First-principles data

CoI2, sheet, on the lattice of FeI2
functional: DFT-PBEsol
spin polarisation near the Fermi level: 94.32 %
maximum local spin moment: 0.881 μB

NiSi (nickel monosilicide) (Pmmn), (001) biaxial strain, ε = -0.75%
functional: PET-OMat-S (machine-learned potential)
remark: without LO-TO splitting
maximum zone-center phonon frequency (no LO-TO splitting): 414 cm-1
observed: NiSi (Pnma): highest zone-centre phonon 398 cm⁻¹ (film, Raman scattering at room temperature)

ZrMnGa2 (Cmmm)
functional: AM05
remark: doubtful: it includes the strain energy of another functional's geometry
formation energy from the elements: -0.32 eV/atom

Hg2Zn2S3Se (P3m1)
functional: DFT-r2SCAN
lowest q = 0 optical phonon frequency ν_opt (minus sign if imaginary): 22.98 cm-1

In3AlAs4 (Cm), Cm configuration, 46% heteroatomic pairs
functional: DFT-PBE
formation energy from the elements: -0.29 eV/atom

CdMgTe2 (P3m1)
functional: DFT-PBEsol
volume: 33.8 A^3/atom

FeRhPtAl (Pmmm)
functional: DFT-PBEsol
volume: 13.5 A^3/atom

Zn3P2O8 (C2/c), +0.8% [010] uniaxial strain
functional: DFT-PBE
volume: 13.8 A^3/atom
observed: unstrained Zn3P2O8 (C2/c): volume 12.80 Å³/atom (diffraction)

SnSi (I212121)
functional: SCAN
remark: doubtful: it includes the strain energy of another functional's geometry
energy relative to the Pmma ordering: -30.47 meV per atom

PbSnO3 (lead metastannate) (Amm2), (010) biaxial strain, ε = +1.5%
functional: DFT-PBE
remark: without LO-TO splitting
maximum zone-center phonon frequency (no LO-TO splitting): 591 cm-1

MoSnS4, sheet
functional: DFT-PBE
⟨d_NN⟩: 2.452 Å
height difference Δz between the highest and lowest atoms: 2.864 Å
a-axis length: 3.471 Å
b-axis length: 6.500 Å
average distance from the Mo site to its 6 nearest neighbors: 2.437 Å

TaNbN2 (P-6m2)
functional: DFT-PBEsol
formation energy from the elements: -1.30 eV/atom

Cd5S3Se2 (R3m), (0001) biaxial strain, ε = +3%
functional: PET-MAD-S 1.6 (machine-learned potential)
volume: 27.6 A^3/atom

VTaC2 (R-3m), +2.25% [0001] uniaxial strain
functional: TPSS
N(E) within ~0.2 eV of E_F: 0.415 states/eV per atom
average v_F: 4.899 10⁵ m/s
strain energy per atom: 7.176 meV per atom
longitudinal stress in uniaxial tension (+) or compression (−): 10.51 GPa

fluorite-type strontium fluoride, (110) biaxial strain, ε = -1%
functional: PBE+D3(BJ)+SOC
strain energy per atom: 1.308 meV per atom
average in-plane stress (tensile positive): -1.332 GPa

Bi3Sb2Te5 (R-3m), -1% [0001] uniaxial strain
functional: PET-OMAD-S (machine-learned potential)
volume: 30.9 A^3/atom

WTi4C5 (R-3m), (0001) biaxial strain, ε = -1.5%
functional: PET-OMat-S (machine-learned potential)
strain energy per atom: 7.976 meV per atom
average in-plane stress (tensile positive): -8.507 GPa

CdZn5O6 (Cm), at the lattice parameters of MgZn5O6
functional: DFT-PBE
⟨d_NN⟩: 1.981 Å
average distance from the Cd site to its 4 nearest neighbors: 2.159 Å

Ga2NP (P-6m2)
functional: rev-vdW-DF2
volume: 20.3 A^3/atom

Ba2MnTaO6 (P4/mmm)
functional: revTPSS
magnetic moment per atom: 0.40 Bohr magnetons per atom

NbTiN2 (P-6)
functional: DFT-PBEsol
formation energy from the elements: -1.47 eV/atom

InVO2S2 (Cmmm)
functional: LAK
N(E) within ~0.2 eV of E_F: 0.270 states/eV per atom

HfZr3N4 (Cmmm), shear strain of +3.38% between the [100] and [001] directions
functional: optB88-vdW
N(E) within ~0.2 eV of E_F: 0.334 states/eV per atom

CsKNb2O6 (P4/mmm)
functional: MACE-MPA-0 (machine-learned potential)
volume: 14.0 A^3/atom